{"compound": "α-quartz SiO2", "space_group": "P3221, trigonal", "system": "(0001) slab, 5.5 Å thick", "method": "WC", "remark": "doubtful: it includes the strain energy of another functional's geometry", "specific surface energy [J/m²]": 2.4, "measured": "SiO2 (quartz, P3121): mean surface energy = 0.78 J/m² (powder)"}
{"compound": "TaSbNbVO10", "space_group": "Pm, monoclinic", "method": "SCAN", "electron effective mass m* [m_e]": 1.51}
{"compound": "AlN", "system": "(001) surface slab, thickness ≈ 10 Å, In substituted for the outermost Al", "method": "revPBE", "CBM depth below vacuum [eV]": 1.6}
{"compound": "TiS2", "space_group": "Pca21", "system": "(110) surface, 12.7 Å film", "method": "DFT (PBE)", "specific surface energy [J/m²]": 0.3}
{"compound": "InGaAsSb", "space_group": "P3m1, trigonal", "system": "(11-20) slab, 4.3 Å thick", "method": "PET-OMat-S (machine-learned potential)", "specific surface energy [J/m²]": 0.3}
{"compound": "ScInSi2O7", "space_group": "C2", "method": "DFT (PBE)", "B0 [GPa]": 154}
{"compound": "HfTiZr2O8", "space_group": "P1", "method": "DFT (PBE)", "ρ_calc [g cm⁻³]": 6.410, "average nearest-neighbour interatomic distance [angstrom]": 1.998, "unit cell dimension a [angstrom]": 5.113, "cell length b [angstrom]": 5.116, "c-axis lattice parameter [angstrom]": 5.375, "avg. distance from Hf to its 7 NNs [angstrom]": 2.158}
{"compound": "FeMoSi2", "space_group": "P21, monoclinic", "system": "(001) slab, 9.4 Å thick", "method": "DFT (PBEsol)", "DOS near EF (about ±0.2 eV) [states/eV per atom]": 0.937, "spin polarization near the Fermi level [%]": -12.46, "maximum local spin moment [μB]": 1.415}
{"compound": "TiTaAgAl3", "space_group": "Amm2, orthorhombic", "system": "neutral vacant tantalum site, 36 atoms per supercell", "method": "DFT (PBE)", "average nearest-neighbor outward relaxation at the defect site [angstrom]": -0.055, "maximum displacement of a host atom from its unrelaxed position [angstrom]": 0.134}
{"compound": "L10 PdAu", "space_group": "P4/mmm, tetragonal", "system": "(110) slab, 12.0 Å thick", "method": "r2SCAN meta-GGA", "remark": "doubtful", "DOS near EF (about ±0.2 eV) [states/eV per atom]": 0.605}
{"compound": "Pb2TeSe", "space_group": "Pmc21, orthorhombic", "system": "(110) slab, 6.4 Å thick", "method": "DFT (PBEsol)", "ionization potential [eV]": 4.4}
{"compound": "Pd", "system": "(111) slab, 11.4 Å thick", "method": "DFT (PBEsol)", "DOS near EF (about ±0.2 eV) [states/eV per atom]": 2.336}
{"compound": "TaNbMoCo9", "space_group": "R3m, rhombohedral", "method": "TPSS", "DOS near EF (about ±0.4 eV) [states/eV per atom]": 0.908}
{"compound": "HgMg2SeTe2", "space_group": "Imm2, orthorhombic", "method": "PBEsol+D3", "calculated band gap Eg [eV]": 1.2}
{"compound": "VOCl", "space_group": "Pmmn, orthorhombic", "system": "nanosheet, 1-layer", "method": "r2SCAN meta-GGA", "magnetic moment per atom [μB per atom]": 0.7}
{"compound": "ZrTi2N3", "space_group": "P-3m1", "method": "DFT (PBE)", "remark": "doubtful: it includes the strain energy of another functional's geometry", "enthalpy of formation [eV per atom]": -1.7}
{"compound": "NiAs-type NiBi", "space_group": "P63/mmc", "system": "(11-20) surface, 6.2 Å film", "method": "r2SCAN meta-GGA", "vacuum work function [eV]": 4.4}
{"compound": "beta-SiC", "method": "DFT (PBE)", "polycrystalline longitudinal elastic wave velocity vl [km/s]": 12.08, "transverse sound velocity vt of the polycrystalline aggregate [km/s]": 7.657, "Debye temperature ΘD from the average sound velocity [K]": 1143, "measured": "longitudinal speed of sound = 11.2 km/s (cubic), Debye temperature = 1200 K (3C, 300 K); SiC (phase not stated): transverse speed of sound = 7.43 km/s (ultrasonic)"}
{"compound": "Zn2CdS3", "space_group": "Cmc21, orthorhombic", "method": "HSEsol", "remark": "doubtful: it includes the strain energy of another functional's geometry", "alloy formation enthalpy from the P63mc parent compounds CdS and ZnS [meV atom⁻¹]": 3.700}
{"compound": "MoFe2B4", "space_group": "Immm, orthorhombic", "method": "DFT (PBE)", "unit cell dimension a [angstrom]": 2.983, "cell length b [angstrom]": 3.099, "c-axis lattice parameter [angstrom]": 12.61, "ρ_calc [g cm⁻³]": 7.151, "average nearest-neighbour interatomic distance [angstrom]": 1.947, "shortest interatomic distance d_min [angstrom]": 1.787, "measured": "a = 2.984, b = 3.128, c = 12.7 Å (diffraction, on the paper's own axes)"}
{"compound": "MgCu2-type BaPd2", "system": "neutral nitrogen interstitial defect, 24 atoms per supercell", "method": "revTPSS", "remark": "doubtful", "DOS near EF (about ±0.4 eV) [states/eV per atom]": 0.315}
{"compound": "Ag2CoSn", "space_group": "P4/nmm", "system": "(100) surface, 4.1 Å film", "method": "DFT (PBEsol)", "vacuum work function [eV]": 4.4}
{"compound": "Zr3S4Se2", "space_group": "C2/m, monoclinic", "method": "PBE+D3(BJ)", "calculated band gap Eg [eV]": 0.5}
{"compound": "In2Ga3As3Sb2", "space_group": "Cm, monoclinic", "system": "neutral antimony on the indium site (next to 1 As and 3 Sb), 30-atom host supercell, chemical potentials taken from the elemental phases", "method": "MACE-MPA-0 (machine-learned potential)", "formation energy [eV]": 0.8}
{"compound": "TaNb", "space_group": "P21/m", "system": "(100) surface, 11.2 Å film", "method": "DFT (PBEsol)", "average nearest-neighbour interatomic distance [angstrom]": 2.720, "height difference between the highest and lowest nuclei in the film [angstrom]": 9.762, "shortest interatomic distance d_min [angstrom]": 2.572}
{"compound": "Cu3Au-type PtCu3", "method": "DFT (PBE)", "unit cell dimension a [angstrom]": 3.723, "ρ_calc [g cm⁻³]": 12.42, "average nearest-neighbour interatomic distance [angstrom]": 2.632, "shortest interatomic distance d_min [angstrom]": 2.632, "measured": "a = 3.682 Å (ordered Cu3Au type)"}
{"compound": "rock-salt HfN", "space_group": "Fm-3m", "system": "W substituting for Hf, 25% W", "method": "SCAN", "DOS near EF (about ±0.4 eV) [states/eV per atom]": 0.364}
{"compound": "TaAs", "space_group": "I41md, tetragonal", "system": "(100) slab, 3.5 Å thick", "method": "HSE06 hybrid DFT", "remark": "doubtful: the step to a band edge, which was taken from another method's bands, may not hold here", "calculated minimum direct band gap [eV]": 0.458}
{"compound": "CdI2-type MgBr2", "system": "biaxially strained by -0.5% in the (0001) plane", "method": "PBE+D3(BJ)", "unit cell dimension a [angstrom]": 3.795, "c-axis lattice parameter [angstrom]": 6.300, "measured": "unstrained MgBr2 (CdI2 type, P-3m1): a = 3.841 Å"}
{"compound": "Hf6NbVN8", "space_group": "P2/m, monoclinic", "method": "DFT (PBE)", "remark": "doubtful: it includes the strain energy of another functional's geometry", "enthalpy of formation [eV per atom]": -1.6}
{"compound": "LiGaS2", "space_group": "I-42d, tetragonal", "method": "DFT (PBE)", "electron effective mass m* [m_e]": 0.36}
{"compound": "CdZnTe2", "space_group": "P3m1, trigonal", "system": "(11-20) slab, 9.0 Å thick", "method": "WC", "CBM depth below vacuum [eV]": 3.6}